First-principles data

* Li3AsO4 (P-43n): SevenNet-0 (machine-learned potential) softest optical mode frequency at q = 0 (negative if unstable) 110.5 cm⁻¹
* Mg5SrSe6 (C2/m): GGA-PBEsol heat of formation -1.4 eV atom⁻¹
* Be3Cd5Se6Te2 (R3m): GGA-PBEsol (remark: doubtful: the gap is so narrow that the bands may be crossed or inverted) calculated VBM–CBM gap 0.0 eV
* Pb2BiTaO6 (P4/mmm), at 6 GPa: MACE-MPA-0 (machine-learned potential) cell volume per atom 15 Å3/atom
* Nb2Co2Al (Immm): HSE calculated VBM–CBM gap 0.0 eV
* W4V3 (R-3m): GGA-PBEsol calculated VBM–CBM gap 0.0 eV
* Ti4GeC2Se (P-6m2): r²SCAN cell volume per atom 13 Å3/atom
* D019 SnV3, (0001) biaxial strain, ε = -0.5%: PET-MAD-S 1.6 (machine-learned potential) cell volume per atom 15 Å3/atom; vs experimental value: unstrained SnV3 (P63/mmc): volume 15.99 Å³/atom (diffraction)
* CuV3 (Cmmm): HSE softest optical mode frequency at q = 0 (negative if unstable) 81.02 cm⁻¹
* Sn2Pt5 (P4/mmm), +2% [110] uniaxial strain: PET-OMat-S (machine-learned potential) elastic strain energy 3.550 meV atom⁻¹, σ (uniaxial, tension positive) 2.955 GPa
* Sc3SbIn2F14 (Imm2), under an applied pressure of 15 GPa: HSE06+BSE lowest direct exciton binding energy 0.954 eV, lowest dipole-allowed exciton energy 3.765 eV, refractive index at 589 nm including excitonic effects 1.980
* Cu3RuNi (Imm2): HSE density of states N(E) averaged over approximately EF ± 0.2 eV 0.546 states/eV per atom
* W2La8Te4SeS (C2/m): r²SCAN+SOC density of states N(E) averaged over approximately EF ± 0.4 eV 0.734 states/eV per atom
* PbCoIrO6 (P-31m): r²SCAN density of states N(E) averaged over approximately EF ± 0.4 eV 0.472 states/eV per atom, spin polarisation near the Fermi level -45.37 %, maximum site-projected spin moment 0.875 μB, E − E(P312 ordering) 43.05 meV atom⁻¹
* SnMnSb2O8 (Cmmm): GGA-PBEsol (remark: not the ground state) density of states N(E) averaged over approximately EF ± 0.4 eV 0.183 states/eV per atom, spin polarisation near the Fermi level 64.77 %, VRH shear modulus G 69.05 GPa, VRH-averaged elastic modulus E 182.5 GPa, maximum site-projected spin moment 3.898 μB, Poisson's ratio from the Hill-averaged bulk and shear moduli 0.322
* AgPt6Zr (P4/mmm): GGA-PBEsol softest optical mode frequency at q = 0 (negative if unstable) 85.08 cm⁻¹